Computed values

PBEsol predicts that orthorhombic ordered Ge$_{0.125}$Si$_{0.875}$ (Amm2, #38) (uniaxially strained by +0.5% along [001]) has a lowest zone-center optical phonon frequency (negative if imaginary) of 82.81 1/cm. PBEsol gives orthorhombic MoAg (Cmmm, #65) ((001) biaxial strain, ε = +1.6%) an electronic DOS in a window of about ±0.2 eV centered on the Fermi energy of 0.759 states/eV per atom, an avg. Fermi velocity v$_F$ of 5.424 10⁵ m/s, an elastic strain energy of 8.673 meV atom⁻¹ and an average in-plane stress (σ$_{xx}$ + σ$_{yy}$)/2 (tensile > 0) of 5.354 GPa. MACE-MPA-0 (machine-learned potential) gives wurtzite cadmium selenide (P6$_3$mc, #186) a volume of 30 Å^3/atom. Experiment gives it a volume of 28.05 Å³/atom (diffraction). GFN1-xTB (tight binding) gives rhombohedral ordered Si$_{0.5}$Ge$_{0.5}$ (R$\bar{3}$m, #166) (remark: without LO-TO splitting) a maximum zone-center phonon frequency (no LO-TO splitting) of 389 1/cm. Experiment gives Si0.5Ge0.5 (diamond-type random alloy, Fd-3m) a highest zone-centre phonon of 490 cm⁻¹ (film, 300 K, Raman scattering). PBE gives Fe2Co3Ni3 (Pmmm) (+1.2% uniaxial strain along [100]) a unit cell dimension a of 3.569 Å, a b lattice parameter of 3.554 Å, a c of 6.996 Å, a crystal density of 8.693 g cm⁻³, a mean nearest-neighbor separation of 2.485 Å and a shortest bond length from Fe to its first coordination sphere of 2.486 Å. PBEsol predicts that orthorhombic ZrPtSi$_4$ (Amm2, #38) has a crystal density of 7.242 g cm⁻³, a mean nearest-neighbor separation of 2.620 Å, a unit cell dimension a of 4.149 Å, a b lattice parameter of 3.552 Å, a c of 12.40 Å and an average distance from the Zr site to its 10 nearest neighbors of 2.794 Å. MACE-MPA-0 (machine-learned potential) gives orthorhombic SnSi$_2$CGe$_2$ (Imm2, #44) ((100) biaxial strain, ε = +2.4%) an elastic strain energy of 8.970 meV atom⁻¹ and an average in-plane stress (σ$_{xx}$ + σ$_{yy}$)/2 (tensile > 0) of 2.989 GPa. PBEsol gives tetragonal TiO$_2$ (titanium dioxide) (P4$_2$/nmc, #137) (in the HfO$_2$ lattice) (remark: without LO-TO splitting) a maximum zone-center phonon frequency (no LO-TO splitting) of 577 1/cm. When unstrained TiO2 (rutile, P42/mnm) is measured, the highest zone-centre phonon is 826 cm⁻¹ (single crystal, B2g mode). PBEsol gives AgCu3O2 (R-3m) (at 4 GPa) a unit cell dimension a of 5.499 Å, a crystal density of 6.918 g cm⁻³, a mean nearest-neighbor separation of 1.872 Å, a shortest bond length from Ag to its first coordination sphere of 2.144 Å, a first-shell Ag bond distance (max.) of 2.144 Å and a ΔV/V$_0$ of -3.995 %. PBEsol predicts that tetragonal SrPdCdGa$_2$ (P4/nmm, #129) (remark: doubtful: the k-mesh, or the interpolation on it, may be too coarse) has an electronic DOS in a window of about ±0.2 eV centered on the Fermi energy of 0.492 states/eV per atom. PBEsol predicts that orthorhombic ordered Zr$_{0.5}$Ti$_{0.5}$Si (Pmn2$_1$, #31) ((001) biaxial strain, ε = -0.5%) has a first-shell Si bond distance (max.) of 2.915 Å and a lattice strain Δd/d$_0$ of the (001) planes of 0.260 %. revTPSS predicts that Zn2PBr (P-6m2) has an electronic DOS in a window of about ±0.2 eV centered on the Fermi energy of 0.125 states/eV per atom.